TPSS run on Li2Sn2Se3 (space group C2/m) finished: average volume per atom = 25 A^3/atom
PBEsol run on LaZrBiO6 (space group P312), on the lattice of LaZrSbO6 finished: theoretical direct gap E_g,dir = 2.182 eV
PET-MAD-S 1.6 (machine-learned potential) run on chalcopyrite magnesium silicon nitride finished: average volume per atom = 11 A^3/atom
r2SCAN run on As1 Ca2 Mg1 P1 (space group #36), +2.4% isotropic strain within the (010) plane finished: distance from magnesium to the furthest atom in its first coordination sphere = 2.740 Å, out-of-plane strain normal to (010) = -1.598 %
vdW-DF run on Hf1 Mo2 Te8 W1 (space group #5) finished: formation energy = -0.2 eV/atom
HSE06 run on Hf2W2CN2 (space group Imm2) finished: theoretical E_gap = 0.0 eV
HSE06 run on La2RuAgC (space group P4/mmm) finished: theoretical E_gap = 0.0 eV
PBEsol run on rhombohedral lanthanum iron oxide, -1.2% isotropic strain within the (0001) plane (remark: doubtful: the run may have ended in a false, metastable or unconverged electronic or spin state) finished: lowest Γ-point phonon frequency excluding acoustic modes (imaginary reported as negative) = -1329 cm^-1
r2SCAN run on I1 O6 Pt1 Rb1 (space group #149), (11-20) in-plane biaxial strain of +1.6%, no out-of-plane cell relaxation finished: static ε_r = 7
r2SCAN run on Al7PAs6 (space group R3m), on the lattice of Ga7PAs6 finished: mean NN distance = 2.432 Å, mean distance between the aluminum site and the 4 closest atoms = 2.441 Å
PBEsol run on K1 Li2 Na1 Se2 (space group #99) finished: lowest Γ-point phonon frequency excluding acoustic modes (imaginary reported as negative) = 92.11 cm^-1, strong-absorption onset (α = 10 μm⁻¹) = 3.386 eV, reflectance at 589 nm = 17.40 %, index of refraction at 589 nm = 2.431, extinction coefficient at 589 nm = 0.006, index of refraction at 193 nm = 1.906
WC run on F4 K1 Sc1 (space group #123) finished: average volume per atom = 13 A^3/atom [measured: F4 K1 Sc1 (C2/m): volume 16.71 Å³/atom (293 K, diffraction)]
PBEsol run on Cd1 Mg1 Se4 Zn2 (space group #156) finished: c13 = 37.40 GPa, c33 = 100.5 GPa, c44 = 16.16 GPa, polycrystalline Poisson's ratio ν (Hill average) = 0.343, polycrystalline longitudinal elastic wave velocity v_l = 4.074 km s⁻¹, S-wave velocity of the polycrystalline material = 1.992 km s⁻¹
BEEF-vdW run on Ba4SiGeS4Se4 (space group Pm) finished: average volume per atom = 30 A^3/atom
r2SCAN run on C1 Ca1 In1 Sr2 (space group #123) finished: ρλ along the c-axis = 18.50 10⁻¹⁶ Ω m²
SCAN+rVV10 run on Ga2 Pt2 Sc1 Sr1 (space group #164) finished: average volume per atom = 20 A^3/atom
HSE06 run on Hf2 O8 Si1 Sn1 (space group #10), at the lattice parameters of SnGe2SiO8 finished: mean NN distance = 1.869 Å, mean distance between the hafnium site and the 6 closest atoms = 1.995 Å
LDA run on Mo (molybdenum) (space group #72) finished: electronic density of states near the Fermi level (within about 0.2 eV) = 1.077 states/eV per atom
PET-OMAD-S+D3(BJ) (machine-learned potential) run on Li2ZnBr4 (lithium tetrabromozincate) (space group #111) finished: average volume per atom = 25 A^3/atom [measured: Li2ZnBr4 (Pnma): volume 24.79 Å³/atom (diffraction)]
PET-OMAD-S (machine-learned potential) run on As1 B2 In5 Sb6 (space group #160) finished: average volume per atom = 28 A^3/atom
DD-RSH-CAM run on Br6 Cu2 Th1 (space group #162) finished: theoretical E_gap = 5.0 eV
r2SCAN run on Mo2NiRh (space group Cmmm) finished: formation energy = 0.0 eV/atom
r2SCAN run on Au1 In1 Pt1 (space group #74) finished: K_0 = 123 GPa
rVV10 run on S3 Se3 Sn1 Ti2 (space group #156) finished: lowest Γ-point phonon frequency excluding acoustic modes (imaginary reported as negative) = 23.16 cm^-1
r2SCAN run on FeB (iron monoboride) (space group #63), shear strain of +6.75% between the [100] and [001] directions finished: mean NN distance = 1.927 Å, minimum first-shell distance around Fe = 2.081 Å, distance from iron to the furthest atom in its first coordination sphere = 2.215 Å
HSE06 run on Al4 Co1 Pt3 (space group #146), under an applied pressure of 4.5 GPa finished: electronic density of states near the Fermi level (within about 0.2 eV) = 0.427 states/eV per atom
PET-MAD-S 1.6 (machine-learned potential) run on Ba1 Ge1 S2 (space group #6) finished: lowest Γ-point phonon frequency excluding acoustic modes (imaginary reported as negative) = 81.45 cm^-1, κ_l,avg (300 K) = 2.023 W/m·K, average lattice thermal conductivity of the isotopically pure crystal at 300 K = 2.039 W/m·K
HSE06+D3(BJ) run on Nb1 S2 Se2 Ta1 (space group #156) finished: electronic density of states near the Fermi level (within about 0.2 eV) = 0.662 states/eV per atom
TASK run on Cd1 Mg1 O2 (space group #59) finished: hole effective mass (harmonic mean over directions) = 1.280 m_0
LDA run on NiAuCu2Sn8 (space group I4/mmm) finished: theoretical E_gap = 0.0 eV
r2SCAN run on Na2BrCl (space group P4/nmm), 2 + 2 superlattice finished: average volume per atom = 24 A^3/atom
PBEsol run on Ag2 As1 P1 Sr2 (space group #187) finished: average volume per atom = 23 A^3/atom